Formula, Symmetry, Functional, Remark, Result, lab value
orthorhombic Cu2Sc2O5, #33, HSE06, -, computed direct band gap 3.54 eV; density 4.88 g/cm^3; decomposition energy ΔE_d (compound minus competing phases) 16 meV/atom, -
rhombohedral Tl3SbS3, #160, HSE06, -, computed direct band gap 1.11 eV, -
Sr3Nd8Ni8Sb8Te3, Imm2, HSE06, 4f levels left out, computed direct band gap 0.54 eV; computed energy gap including spin-orbit interaction 0.38 eV, -
orthorhombic Rb2MgSiS4, #70, HSE06, -, computed direct band gap 4.30 eV; density 2.45 g/cm^3; decomposition energy ΔE_d (compound minus competing phases) -5 meV/atom, -
triclinic MnIn14TcO24, #2, HSE06, -, computed direct band gap 1.15 eV, -
orthorhombic SrCaTi2O6, #31, HSE06, -, computed direct band gap 3.87 eV; computed energy gap including spin-orbit interaction 3.82 eV; density 4.61 g/cm^3; decomposition energy ΔE_d (compound minus competing phases) 13 meV/atom, -
Na2Sb2HTe2O12F, Imm2, HSE06, -, computed direct band gap 3.16 eV; computed energy gap including spin-orbit interaction 2.95 eV, -
orthorhombic K2NaCuGeSi3, #31, HSE06, -, computed direct band gap 1.08 eV; computed energy gap including spin-orbit interaction 0.94 eV, -
tetragonal Tl2SrTe2, #129, HSE06, -, computed direct band gap 0.86 eV; computed energy gap including spin-orbit interaction 0.25 eV, -
rhombohedral Sr3Cd2As2Se2, #166, r2SCAN+rVV10, -, computed direct band gap 1.26 eV, -
tetragonal HfOTe, #129, r2SCAN, -, computed direct band gap 1.51 eV, -
monoclinic Li2ZnSnSe2S2, #4, HSE06, -, computed direct band gap 2.86 eV; computed energy gap including spin-orbit interaction 2.78 eV, -
triclinic vanadyl arsenate, #2, HSE06, -, computed direct band gap 4.00 eV; computed energy gap including spin-orbit interaction 4.00 eV, -
chalcopyrite beryllium silicon nitride, -, r2SCAN, -, computed direct band gap 4.20 eV, -
tetragonal Li2CuAlP2, #115, HSE06, -, computed direct band gap 1.81 eV; density 3.08 g/cm^3; decomposition energy ΔE_d (compound minus competing phases) 29 meV/atom, -
wurtzite indium nitride, #186, HSE06, -, computed direct band gap 0.67 eV, band gap 0.7 eV (approximate)
rhombohedral tantalum dioxyfluoride, #155, HSE06, -, computed direct band gap 4.98 eV, "TaO2F (Pm-3m): optical gap 4.1 eV (powder, diffuse reflectance)"
monoclinic CdBe3Se4, #4, HSEsol, -, computed direct band gap 3.72 eV; density 4.97 g/cm^3; decomposition energy ΔE_d (compound minus competing phases) 30 meV/atom, -
orthorhombic In2AlP3, #36, HSE06, -, computed direct band gap 2.28 eV; density 4.07 g/cm^3; decomposition energy ΔE_d (compound minus competing phases) 5 meV/atom, -
trigonal Sr9Bi2Te6, #162, HSE06, -, computed direct band gap 1.33 eV; computed energy gap including spin-orbit interaction 0.64 eV, -
Ca3Al3TaSi2O14, P321, HSE06, -, computed direct band gap 6.55 eV; computed energy gap including spin-orbit interaction 6.42 eV; density 4.01 g/cm^3; decomposition energy ΔE_d (compound minus competing phases) 1 meV/atom, "density 4.04 g/cm³ (langasite type, single crystal, 298 K)"
InSbO2F4, P21/c, HSE06, -, computed direct band gap 3.59 eV; computed energy gap including spin-orbit interaction 3.57 eV, -
orthorhombic GaAlO3, #62, r2SCAN+rVV10, -, computed direct band gap 4.38 eV, "GaAlO3 (alloy, R-3c): band gap 6.45 eV (film, XPS energy-loss onset)"
tetragonal AgAlSnSe4, #82, HSE06, -, computed direct band gap 2.16 eV; decomposition energy ΔE_d (compound minus competing phases) -2 meV/atom, -
orthorhombic Sr2Mn2O4Se, #62, HSE06, -, computed direct band gap 3.16 eV; density 4.62 g/cm^3; decomposition energy ΔE_d (compound minus competing phases) -38 meV/atom, -
trigonal KBa2Nb2MoO9, #164, r2SCANh, -, computed direct band gap 1.43 eV; computed energy gap including spin-orbit interaction 1.09 eV; density 6.13 g/cm^3; decomposition energy ΔE_d (compound minus competing phases) -21 meV/atom, -
orthorhombic Ba2Sr2GeTe2, #43, HSE06, -, computed direct band gap 1.28 eV; computed energy gap including spin-orbit interaction 1.23 eV, -
hexagonal thallium(I) sulfide, #194, HSE06, -, computed direct band gap 0.81 eV, Tl2S (R-3): band gap 1.2 eV
orthorhombic Ba3SiO, #62, HSE06, -, computed direct band gap 0.69 eV; computed energy gap including spin-orbit interaction 0.69 eV; density 4.92 g/cm^3; decomposition energy ΔE_d (compound minus competing phases) -3 meV/atom, "band gap 0.62 eV (orthorhombic inverse perovskite, ceramic, 300 K, diffuse reflectance)"
rhombohedral TiNbO3, #148, r2SCAN+U, -, computed direct band gap 0.19 eV, -
monoclinic CsKZnBe2Te4, #12, HSE06, -, computed direct band gap 2.79 eV, -
Cu2GaBTe4, I-4, HSE06, -, computed direct band gap 1.91 eV; computed energy gap including spin-orbit interaction 1.31 eV, -